First-principles data

DFT (LDA) gives Cd2AsH (R3m, no. 160) (external pressure of 2 GPa) a calculated electronic band gap of 0.00 eV. SCAN gives an isolated sheet of TiSnO3 (fixed SnHfO3 cell) a calculated electronic band gap of 2.04 eV. rSCAN gives TaZrSi4 (F222, no. 22) (under uniaxial strain of +3% in the [001] direction) a calculated electronic band gap of 0.00 eV. optB86b-vdW gives VC (Fm-3m, no. 225) (fixed NbC cell) a calculated electronic band gap of 0.00 eV. In experiments on unstrained VC (NaCl type, Fm-3m), the band gap is 0 eV (a metal, no gap). HSE03 predicts that Cs2PbGeBr6 (P4/mmm) (on the lattice of Cs2PbGeI6) has a calculated electronic band gap of 2.19 eV. hybrid DFT (HSE06) predicts that MoSSe (P6_3mc, no. 186) has a calculated electronic band gap of 1.20 eV. When MoSSe (Janus 1H monolayer, P3m1) is measured, the optical gap is 1.75 eV (monolayer, 77 K, photoluminescence). PBE0@PBE predicts that ZrO2 (Pca2_1, no. 29) (-1% (001) biaxial strain) has a calculated electronic band gap of 6.65 eV. When unstrained ZrO2 (phase not stated) is measured, the band gap is 5.8 eV (indirect). DFT (PBEsol) predicts that Al2Ga2SbAs3 (R3m, no. 160) has a calculated electronic band gap of 0.30 eV. PBE0@PBE gives SiGe (R-3m, no. 166) (-0.5% (11-20) biaxial strain) a calculated electronic band gap of 1.51 eV. Measurements on Si0.5Ge0.5 (alloy, amorphous) find an optical gap of 1.43 eV (film, hydrogenated a-Si,Ge:H, about 50 at.% Ge, magnetron sputtered, Tauc plot). hybrid DFT (HSE06) gives Hf2Sn2S7Te (Cm) (at 4 GPa) a calculated electronic band gap of 0.53 eV. HSE06@PBE gives rutile HfO2 (P4_2/mnm, no. 136) (+1% (001) biaxial strain) a calculated electronic band gap of 5.67 eV. Measurements on unstrained HfO2 (phase not stated) find a band gap of 5.8 eV (approximate value). DFT (PBE) gives tetragonal TiPbO3 (P4mm, no. 99) a calculated electronic band gap of 1.99 eV. DFT (PBEsol) predicts that PdGeO2 (R-3m, no. 166) (-2.4% (0001) biaxial strain) has a calculated electronic band gap of 0.00 eV. DFT (LDA) gives Ge5Si7 (P3m1, no. 156) (under uniaxial strain of -1% in the [1-100] direction) (remark: doubtful: so small a gap may close between the k-points) a calculated electronic band gap of 0.04 eV. DFT (r2SCAN) gives WTaSSe3 (P3m1, no. 156) (under uniaxial strain of -1% in the [11-20] direction) a calculated electronic band gap of 0.00 eV. DFT (PBEsol) gives BiNbNa2O6 (R-3, no. 148) a calculated electronic band gap of 1.14 eV. DFT (PBE) predicts that Al2CaGe2 (P-3m1, no. 164) (under uniaxial strain of -0.8% in the [0001] direction) has a calculated electronic band gap of 0.00 eV. WC gives CdMgTe2 (P3m1, no. 156) (-0.75% (0001) biaxial strain) a calculated electronic band gap of 1.29 eV. rev-vdW-DF2 predicts that PbGe2C (P3m1, no. 156) (-3% (0001) biaxial strain) has a calculated electronic band gap of 0.00 eV. DFT (PBEsol) predicts that C40 CrSi2 (-1.5% (0001) biaxial strain) has a calculated electronic band gap of 0.38 eV. In the lab, unstrained CrSi2 (P6222) shows a band gap of 0.3 eV (approximate value). DFT (r2SCAN) predicts that InCu2ScO4 (P-3m1, no. 164) (+2% (0001) biaxial strain) has a calculated electronic band gap of 1.02 eV. AM05+U predicts that ZnCdS2 (P3m1, no. 156) has a calculated electronic band gap of 1.60 eV. HSE06@PBE gives MgS (P6_3mc, no. 186) ((0001) biaxial strain, ε∥ = +3%, ε⊥ = 0) a calculated electronic band gap of 4.07 eV. DFT (PBEsol) predicts that Mg2Re2O7 (Fd-3m) has a calculated electronic band gap of 0.00 eV. revPBE gives BaSrTi2O6 (P4mm) a calculated electronic band gap of 1.91 eV. Experimentally, Ba0.5Sr0.5TiO3 (alloy, Pm-3m) has an optical gap of 3.2 eV (film, spin-coated at 8000 rpm on Si(100), annealed 850 C, reflectance Tauc plot). DFT (r2SCAN) predicts that InAgLi2 (Fm-3m, no. 225) has a calculated electronic band gap of 0.00 eV. hybrid DFT (HSE06) predicts that AlIn5Sb2As4 (Pmm2, no. 25) has a calculated electronic band gap of 0.50 eV. HSE06@PBE predicts that BiGaO4 (P3_121, no. 152) ((0001) biaxial strain, ε∥ = +3%, ε⊥ = 0) has a calculated electronic band gap of 2.45 eV. HSE06@PBE predicts that NbTaLi2O6 (Cm, no. 8) has a calculated electronic band gap of 4.70 eV. hybrid DFT (HSE06) gives Ga4TeSe2S (P3m1, no. 156) (-3% (0001) biaxial strain) a calculated electronic band gap of 0.99 eV. DFT (PBE) predicts that Zr4As5P3 (Pm, no. 6) has a calculated electronic band gap of 0.00 eV. AM05 gives S (Pm-3m) (+1% uniaxial strain along [111]) a calculated electronic band gap of 0.00 eV. As measured, unstrained S (orthorhombic, Fddd) has a band gap of 2.6 eV.